First-principles data

AM05 gives Cu3Sn intermetallic (P63/mmc) (+0.75% shear deformation between [1-100] and [11-20]) a strain energy per atom of 0.031 meV per atom and a shear stress τ of 0.132 GPa. vdW-DF-C09 predicts that rock-salt indium phosphide (Fm-3m) ((110)-plane biaxial strain: +0.5%) has an electronic DOS in a window of about ±0.2 eV centered on the Fermi energy of 0.563 states/eV per atom, an avg. Fermi velocity vF of 7.341 10⁵ m/s, a strain energy per atom of 0.520 meV per atom and a mean in-plane stress (negative in compression) of 0.759 GPa. DFT-HSE06 predicts that InGa3AlN5 (R3m) has a calculated E_gap of 1.97 eV. DFT (LDA) predicts that Sn6SSe3Te2 (Pmm2) has a V/N of 26.9 A^3/atom. HISS+SOC predicts that the titanium gold boride Ti2AuB2 (Cmmm) has a calculated E_gap of 0.00 eV. DFT-PBEsol gives ZrZnAg2 intermetallic (I-4m2) a V/N of 17.0 A^3/atom. DFT-r2SCAN predicts that tetragonal BaO2 (I4/mmm) (+0.75% uniaxial strain along [110]) has a lowest zone-center optical phonon frequency (negative if imaginary) of 156.8 cm-1. DFT-PBEsol gives the yttrium aluminum nitride YAlN2 (P2/m) a formation energy of -1.32 eV/atom. r2SCAN+rVV10 gives SnSb2Te4 (R-3m) (+1.2% biaxial strain in the (0001) plane) (remark: without LO-TO splitting) a maximum zone-center phonon frequency (no LO-TO splitting) of 164 cm-1. As measured, unstrained SnSb2Te4 (rhombohedral septuple-layer, R-3m) has a highest zone-centre phonon of 162.4 cm⁻¹ (single crystal, 300 K, Raman). DFT-HSE06 gives ordered In0.4Al0.6P (I-4m2) (at 2 gigapascals) a lowest zone-center optical phonon frequency (negative if imaginary) of 60.77 cm-1. r2SCAN+D4 gives Li2TlBiO4 (I-42m) a lowest zone-center optical phonon frequency (negative if imaginary) of 100.1 cm-1, an average high-frequency dielectric constant of 6.378, a long-wavelength index of refraction (isotropic average) of 2.526 and a refractive index difference ne − no of -0.215. r2SCAN+rVV10 gives the titanium hafnium niobium carbide TiHf2NbC2 (Pm) a V/N of 14.9 A^3/atom. HSE03 gives BaGeSb (P-6m2) (in the BaGeAs lattice) a calculated E_gap of 0.00 eV. DFT-r2SCAN predicts that Be (P63/mmc) (+3.6% shear strain between [0001] and [11-20]) has an electronic DOS in a window of about ±0.2 eV centered on the Fermi energy of 0.066 states/eV per atom, a directionally averaged bare plasma frequency of 6.005 eV, a ρ0λ averaged over transport directions of 18.49 10⁻¹⁶ Ω m², a strain energy per atom of 5.784 meV per atom and a shear stress τ of 6.491 GPa. PET-OMat-S (machine-learned potential) predicts that the silver silicide Ag5Si (P-62m) (remark: without LO-TO splitting) has a maximum zone-center phonon frequency (no LO-TO splitting) of 165 cm-1. MACE-MPA-0 (machine-learned potential) predicts that Cs2TaNbO6 (Imm2) has a lowest zone-center optical phonon frequency (negative if imaginary) of 44.52 cm-1.